Computed values

When MgHf2O5 in Cmcm (-2.4% axial strain in the [010] direction) is calculated with SevenNet-0 (machine-learned potential), the average volume per atom is 13.4 Å³/atom.

We ran DFT (PBEsol) on ordered Na0.5Li0.5Ge in Imm2 and found that its average volume per atom is 25.7 Å³/atom.

We ran MACE-MPA-0+D3(BJ) (machine-learned potential) on ordered WS1.75Se0.25 in Pm (-1.6% equibiaxial strain in (001)) and found that its average volume per atom is 17.7 Å³/atom.

When Ta2Nb5C7 in C2/m (C2/m ordering, 48% unlike pairs) is calculated with DFT (PBE), the average volume per atom is 11.2 Å³/atom.

We ran CHGNet 0.3.0 (machine-learned potential) on FeCoB2 in Pmn21 (+3% axial strain in the [010] direction) and found that its average volume per atom is 7.9 Å³/atom.

We ran DFT (LDA) on cubic perovskite yttrium orthoaluminate and found that its average volume per atom is 9.7 Å³/atom. Experiment gives YAlO3 (P63/mmc) a volume of 12.34 Å³/atom (diffraction).

We ran rigid-ion Morse (force field) on α-PbO2-type germanium oxide and found that its average volume per atom is 9.3 Å³/atom. Experimentally, GeO2 (P42/mnm) has a volume of 9.20 Å³/atom (diffraction).

We ran PET-OMat-S (machine-learned potential) on NbW in R-3m and found that its average volume per atom is 17.1 Å³/atom.

We ran DFT (PBE) on Y2Cr17C3 in R-3m and found that its average volume per atom is 12.5 Å³/atom.

When GaAl2N3 in I-4m2 is calculated with DFT (PBE), the average volume per atom is 11.2 Å³/atom.

When MoSi2-type AlAu2 is calculated with EAM (force field), the average volume per atom is 17.4 Å³/atom.

When HfLiTeSe in R3m (at 8 GPa) is calculated with PET-MAD-S 1.6 (machine-learned potential), the average volume per atom is 19.7 Å³/atom.